In (No. 139), under biaxial strain of +0.5% in the (110) plane by GGA-PBEsol -> density of states within about 0.2 eV of the Fermi energy 0.446 states/eV per atom, mean carrier speed at the Fermi energy 15.11 10⁵ m/s, unscreened plasma energy averaged over polarisation directions 10.65 eV, (ρλ)_avg over directions 7.048 10⁻¹⁶ Ω m², average in-plane stress (tensile positive) 0.313 GPa [experiment: unstrained In (I4/mmm): plasma energy 10.9 eV (unrestricted Drude plus two-Lorentz fit)]